crystal; symmetry; system; functional; remark; result; lab value
BiGeSbTe4; I-4m2; -; PET-OMat-S (machine-learned potential); -; lowest q = 0 optical phonon frequency ν_opt (minus sign if imaginary) -89.11 1/cm; -
Pb3ZrTi2O9; Cmmm; at 7.5 GPa; r²SCAN; -; directionally averaged hole effective mass (harmonic mean) 0.473 m₀; -
HfV3O8; Pm; -; PET-OMat-S (machine-learned potential); without LO-TO splitting; highest optical phonon frequency at Γ 956 1/cm; -
WMoS2Te2; P3m1; +1.5% (0001) biaxial strain; PET-OMat-S+D3(BJ) (machine-learned potential); without LO-TO splitting; highest optical phonon frequency at Γ 419 1/cm; -
In2Ga2PAs3; Pm; -; r²SCAN; -; computed minimum vertical band gap 0.592 eV; -
RhCo; Pm-3m; -; GGA-PBE; -; computed band gap Eg 0.00 eV; -
gamma-VH2; Fm-3m; -; PW91; -; volume per atom 6.2 Å³ per atom; volume = 6.49 Å³/atom (diffraction)
bismuth-IV; Cmce; -; GGA-PBE; -; volume per atom 32.5 Å³ per atom; Bi (R-3m): volume = 35.38 Å³/atom (diffraction)
SnGe3O8; Pmmm; -; GGA-PBE; -; volume per atom 10.5 Å³ per atom; -
fct PtFe; -; -; r²SCAN; -; "DOS within ~0.4 eV of EF 0.696 states/eV per atom; largest on-site spin moment 3.252 μ_B"; ordered moment = 2.8 μB (for Fe, by neutron diffraction, on a bulk sample)
In2SbAs; P-4m2; -; GGA-PBE; -; "cell length a 4.536 Å; length of lattice vector c 6.412 Å; volumetric mass density 5.366 g/cm³; ⟨dNN⟩ 2.748 Å"; -
Re6CdGeC2; P4/mmm; -; PET-OMat-S (machine-learned potential); -; ΔEf 0.54 eV per atom; -